First-principles data

[r2SCAN] Sc3In2Al3N8 [P3m1]: unit-cell edge length a = 3.365 Å, c-axis length = 21.47 Å
[r2SCAN] ScFe2CP [#63], Ti(Sc) center, 1 of 6 replaced: unit-cell edge length a = 3.465 Å, b-axis lattice constant = 10.20 Å, c-axis length = 6.451 Å, average distance from the impurity site to the 4 nearest atoms = 2.341 Å, ΔV/V (per-atom volumes) = -0.870 %
[r2SCAN+D3(BJ)] ordered In0.625Ga0.375Te0.125Se0.875 [#156]: unit-cell edge length a = 3.954 Å, c-axis length = 33.58 Å
[r2SCAN] CuAl2-type iron digermanide: unit-cell edge length a = 5.929 Å, c-axis length = 4.910 Å; vs observed: a = 5.908, c = 4.955 Å (295 K)
[PBEsol] ordered Pb2SnS1.5Se1.5 [#1], In(Sn) center (next to 2 S and 4 Se), 1 of 4 replaced: unit-cell edge length a = 4.167 Å, b-axis lattice constant = 7.302 Å, c-axis length = 11.13 Å, average distance from the impurity site to the 6 nearest atoms = 2.916 Å, ΔV/V (per-atom volumes) = -0.980 %
[HSE06] Rb4PbBr6 [#167], In(Pb) center, 1 of 4 replaced: unit-cell edge length a = 13.49 Å, c-axis length = 16.65 Å, average distance from the impurity site to the 6 nearest atoms = 2.932 Å, ΔV/V (per-atom volumes) = -0.692 %
[r2SCAN] TiIr3O8 [R-3]: unit-cell edge length a = 6.925 Å, c-axis length = 8.465 Å
[r2SCAN] BaRhCuSn2 [#22]: unit-cell edge length a = 6.595 Å, b-axis lattice constant = 6.602 Å, c-axis length = 11.23 Å, density = 7.351 g/cc, avg. NN distance rNN = 2.828 Å, mean separation ⟨d⟩ between copper and its 4 closest neighbors = 2.622 Å
[PBEsol] Cu2GeSe3 (copper germanium selenide) [#8], Co(Ge) center, 1 of 5 replaced: unit-cell edge length a = 6.742 Å, b-axis lattice constant = 11.59 Å, c-axis length = 3.902 Å, average distance from the impurity site to the 4 nearest atoms = 2.289 Å, ΔV/V (per-atom volumes) = -2.001 %
[r2SCAN] ZrCuGeAs [#129], Ag(Cu) center, 1 of 8 replaced: unit-cell edge length a = 3.722 Å, c-axis length = 9.746 Å, average distance from the impurity site to the 8 nearest atoms = 2.651 Å, ΔV/V (per-atom volumes) = 1.404 %
[r2SCAN] ordered In0.375Ga0.625Sb [#25], Sn(Sb) center (site 2 of 6), 1 of 16 replaced: unit-cell edge length a = 4.454 Å, b-axis lattice constant = 8.952 Å, c-axis length = 12.50 Å, average distance from the impurity site to the 4 nearest atoms = 2.688 Å, ΔV/V (per-atom volumes) = -0.148 %
[r2SCAN] Ba2LaRuO6 [#148], Lu(Ba) center, 1 of 6 replaced (remark: not the ground state): unit-cell edge length a = 6.038 Å, c-axis length = 14.55 Å, average distance from the impurity site to the 9 nearest atoms = 2.635 Å, ΔV/V (per-atom volumes) = -2.405 %
[r2SCAN] CuMnZrS4 [#74]: unit-cell edge length a = 7.267 Å, b-axis lattice constant = 7.303 Å, c-axis length = 10.14 Å
[HSE06] Mg2SiO4 [Fd-3m], Sn substituting for Mg, 1 in 16: unit-cell edge length a = 8.144 Å, average distance from the impurity site to the 6 nearest atoms = 2.310 Å, ΔV/V (per-atom volumes) = 3.166 %
[r2SCAN] Ir2Ni [I4/mmm]: unit-cell edge length a = 2.697 Å, c-axis length = 10.81 Å, density = 18.71 g/cc, avg. NN distance rNN = 2.595 Å, shortest interatomic contact = 2.595 Å
[r2SCAN] TiTaNiAu [P4mm]: unit-cell edge length a = 3.195 Å, c-axis length = 6.046 Å
[r2SCAN] Sr8Sb5Te [#82]: unit-cell edge length a = 9.998 Å, c-axis length = 10.01 Å
[r2SCAN] Ti2IrCo [#166], Pt(Co) center, 1 of 8 replaced: unit-cell edge length a = 4.333 Å, c-axis length = 10.62 Å, average distance from the impurity site to the 8 nearest atoms = 2.712 Å, ΔV/V (per-atom volumes) = 1.004 %
[r2SCAN] SnGe2Se2Te [#156], Ga(Ge) center (site 2 of 4), 1 of 12 replaced: unit-cell edge length a = 4.084 Å, c-axis length = 22.14 Å, average distance from the impurity site to the 6 nearest atoms = 2.963 Å, ΔV/V (per-atom volumes) = -0.013 %
[r2SCAN+rVV10] epsilon-molybdic anhydride, P(Mo) center, 25% P-doped: unit-cell edge length a = 4.084 Å, b-axis lattice constant = 3.394 Å, c-axis length = 7.348 Å, average distance from the impurity site to the 4 nearest atoms = 1.548 Å, ΔV/V (per-atom volumes) = 0.908 %
[r2SCAN] NaMgIrH6 [#216], Mn(Ir) center, 1 of 4 replaced: unit-cell edge length a = 6.796 Å, average distance from the impurity site to the 6 nearest atoms = 1.617 Å, ΔV/V (per-atom volumes) = -0.516 %
[r2SCAN] ilmenite-type MgGeO3 [R-3], Au substituting for Ge, 1 in 14: unit-cell edge length a = 4.973 Å, c-axis length = 13.76 Å, average distance from the impurity site to the 6 nearest atoms = 2.069 Å, ΔV/V (per-atom volumes) = 1.297 %
[r2SCAN] orthorhombic beryllium silicon nitride: unit-cell edge length a = 4.971 Å, b-axis lattice constant = 5.741 Å, c-axis length = 4.673 Å; vs observed: a = 2.869, c = 4.668 Å (mean value; basic cell, superstructure ignored, on the paper's own axes)
[r2SCAN] MgZn5O6 [#3]: unit-cell edge length a = 4.561 Å, b-axis lattice constant = 4.558 Å, c-axis length = 7.212 Å